DFT results

* rhombohedral NaInO2 in No. 166, uniaxially strained by +1% along [11-20]: DFT (PBEsol) volume 12.5 Å³/atom
* tetragonal RhNi5Al6 in No. 123: DFT-LDA volume 11.7 Å³/atom
* 4H-ZnS: Stillinger-Weber (force field) volume 19.7 Å³/atom; vs lab value: volume 19.81 Å³/atom (4-layer polytype, diffraction)
* orthorhombic VWN2 in No. 25, biaxial ε_∥ = +2.4%, (001) plane: DFT (PBE) volume 9.9 Å³/atom
* orthorhombic InSbSe4 in No. 65: DFT (PBE) volume 30.1 Å³/atom
* orthorhombic SrFePt in No. 74: PET-OMat-S (machine-learned potential) volume 19.5 Å³/atom
* cinnabar HgTe: DFT (PBE) (remark: doubtful) volume 33.7 Å³/atom; vs lab value: HgTe (F-43m): volume 34.01 Å³/atom (diffraction)
* trigonal GeSc3SbS7 in No. 156: DFT-LDA volume 20.2 Å³/atom
* orthorhombic PbSrZr2O6 in No. 38: DFT (PBE) volume 14.8 Å³/atom
* cubic CoZr3O4F6 in No. 225: PBE+U volume 11.3 Å³/atom
* tetragonal Ti2RuCu in No. 99: DFT (PBE) volume 14.7 Å³/atom
* MgGeN2 in P3m1, at 12 GPa: DFT (PBEsol) volume 11.1 Å³/atom